Computed values

| Formula | Space group | Case | measured | Functional | Remark | Result |
|---|---|---|---|---|---|---|
| CdMg2O8Zn5 | P3m1, #156 | neutral zinc vacancy defect (site 1 of 5), 64-atom cell, from the pure elements | - | PBEsol | doubtful | ΔE_f 5.76 eV |
| (010)-oriented I5K3Na2 surface | Immm, #71 | 13.7 Å film | - | r²SCAN+D3(BJ)-ATM | - | ionization potential (IP) 5.96 eV |
| C2Ga2Nb3V | P3m1, #156 | - | - | MACE-MPA-0 (machine-learned potential) | - | bulk elastic modulus 167 GPa |
| As3NSn2Zn2 | C2, #5 | mercury dopant on a zinc site, 1 in 8 | - | r²SCAN | - | cell parameter a 12.39 Å; b-axis lattice constant 5.663 Å; lattice constant c 5.613 Å; d_avg (doped site to nearest atom) 2.324 Å; ΔV_atom/V_atom 1.700 % |
| CuI2O6 | P21/m | neutral O vacancy (site 3 of 4), 36-atom cell | - | r²SCAN+D3(BJ) | - | average outward displacement of the defect's nearest neighbors -0.176 Å; max. displacement of host atoms 0.339 Å |
| manganese aluminum boride MAB phase | - | - | ordered moment 0.71 μB (for Mn, at 1.6 K, by neutron diffraction) | LDA | - | near-Fermi-level density of states (DOS, window half-width ≈ 0.4 eV) 0.615 states/eV per atom; spin polarization near the Fermi level 20.34 %; max. atomic spin moment m_s 0.446 Bohr magnetons |
| Au8CaPt4 | C2/m, #12 | neutral gold on the platinum site, 26-atom cell | - | r²SCAN | - | near-Fermi-level density of states (DOS, window half-width ≈ 0.4 eV) 0.398 states/eV per atom |
| AgIn3Zr5 | P63/mcm, #193 | neutral indium on the silver site, 36-atom cell | - | TASK | - | near-Fermi-level density of states (DOS, window half-width ≈ 0.4 eV) 0.755 states/eV per atom |